Computed values

tetragonal KAlF$_{4}$ in P4/mbm; DFT-PBE; volume 14 Å³/atom [measured: volume = 13.05 Å³/atom (diffraction)]
monoclinic SrB$_{2}$O$_{3}$F$_{2}$ in P2$_{1}$; DFT-PBE; volume 10 Å³/atom
buetschliite (K$_{2}$Ca(CO$_{3}$)$_{2}$); DFT-r2SCAN; volume 14 Å³/atom [measured: volume = 13.76 Å³/atom (diffraction)]
rhombohedral Pb$_{2}$ScSbO$_{6}$ in R3; r2SCAN+rVV10; volume 13 Å³/atom
orthorhombic MgZn$_{2}$P$_{2}$ in Ibca; DFT-r2SCAN; volume 19 Å³/atom
RhPd3Zn4 in Im-3m; DFT-r2SCAN; volume 14 Å³/atom
monoclinic Sr$_{2}$TaMoO$_{6}$ in C2/m; DFT-r2SCAN; volume 13 Å³/atom
As2O3 in Fdd2; r2SCAN+rVV10; volume 17 Å³/atom [measured: As2O3 (P21/c): volume = 15.30 Å³/atom (diffraction)]